EAM (force field) gives Co2 Pd1 Pt1 in P4/mmm a volume per atom of 13.0 Å³ per atom.
r2SCAN predicts that Au1 Cu1 In2 Sn4 in P2/m has a volume per atom of 24.9 Å³ per atom.
r2SCAN gives FeCu2In4 in Fmmm a volume per atom of 18.4 Å³ per atom.
r2SCAN gives C1 N2 Zn1 in R-3m a volume per atom of 10.6 Å³ per atom. When C1 N2 Zn1 (I-42d) is measured, the volume is 13.16 Å³/atom (293 K, diffraction).
r2SCAN predicts that Ag1 As2 Cu1 O2 Th2 in P-4m2 has a volume per atom of 17.5 Å³ per atom.
rVV10 gives Hf1 S4 Se2 Sn2 in C2/m a volume per atom of 24.7 Å³ per atom.
r2SCAN gives Hf3 N8 Sc3 Ti2 in R-3m a volume per atom of 11.0 Å³ per atom.
r2SCAN gives Mg2Cd4S2Te3Se in C2 a volume per atom of 24.3 Å³ per atom.
r2SCAN gives Al1 Fe2 Ti3 in P4/mmm a volume per atom of 13.8 Å³ per atom.
PBEsol predicts that post-perovskite MgGeO3 in Cmcm has a volume per atom of 9.2 Å³ per atom. In experiments on MgGeO3 (C2/c), the volume is 10.88 Å³/atom (293 K, diffraction).
PBEsol gives Ga2 La1 Pd1 Si1 in Imm2 a volume per atom of 18.5 Å³ per atom.
PET-MAD-S 1.6 (machine-learned potential) gives Se2 Si1 Te3 Y6 in C2/m a volume per atom of 26.9 Å³ per atom.
PET-OMat-S (machine-learned potential) predicts that N4 Sc1 Zr3 in Pm-3m has a volume per atom of 12.0 Å³ per atom.
PBEsol gives CrNi5 in Amm2 a volume per atom of 10.4 Å³ per atom.
MACE-MPA-0 (machine-learned potential) gives O3 Sn1 Zn1 in R-3c a volume per atom of 11.9 Å³ per atom.
r2SCAN+D3(BJ) predicts that HfZr2S2Te2Se2 in Cm has a volume per atom of 26.6 Å³ per atom.
r2SCAN+rVV10 gives Ca2 Cu3 in P-3m1 a volume per atom of 23.4 Å³ per atom.
PET-OMat-S (machine-learned potential) gives In1 P1 in P4_2/mnm a volume per atom of 27.9 Å³ per atom. Experiment gives In1 P1 (F-43m) a volume of 25.27 Å³/atom (diffraction).
SevenNet-0 (machine-learned potential) gives Ba1 O2 Zn1 in Cmcm a volume per atom of 16.2 Å³ per atom. As measured, Ba1 O2 Zn1 (P3121) has a volume of 17.00 Å³/atom (diffraction).
HSE06 predicts that Ag6P2Te7S in Pm has a volume per atom of 29.5 Å³ per atom.
MACE-MPA-0 (machine-learned potential) gives Cu1 Rh2 Sc4 Zn1 in R-3m a volume per atom of 17.3 Å³ per atom.
PET-MAD-S 1.6 (machine-learned potential) predicts that Hf2Au3Cu in P4mm has a volume per atom of 17.7 Å³ per atom.
SevenNet-l3i5 (machine-learned potential) predicts that O6 Os2 Sr1 in P-31m has a volume per atom of 14.4 Å³ per atom.
r2SCAN+SOC gives Bi1 N1 Sc3 in R-3m a volume per atom of 18.0 Å³ per atom.
PBEsol gives Al4 Co1 Fe1 Ir4 Ni2 Zr4 in I-42m a volume per atom of 14.8 Å³ per atom.
PET-OMAD-S (machine-learned potential) gives ordered Mg0.2Zn0.8Rh in P4/mmm a volume per atom of 13.4 Å³ per atom.
r2SCAN+D4 predicts that Ba2 O2 S2 Si1 in P2_1/m has a volume per atom of 21.8 Å³ per atom.
r2SCAN predicts that Ag2 Pd1 Y3 in P4/mmm has a volume per atom of 23.0 Å³ per atom.
PBEsol gives B3AlNAsP2 in Pm a volume per atom of 12.1 Å³ per atom.
PBEsol gives Co1 La1 O1 P1 in P4/nmm a volume per atom of 15.8 Å³ per atom.
r2SCAN gives Co2 Mn1 Ni4 Pt1 in Fmm2 a volume per atom of 11.7 Å³ per atom.
MACE-MPA-0 (machine-learned potential) predicts that Ga1 O1 in Immm has a volume per atom of 13.5 Å³ per atom.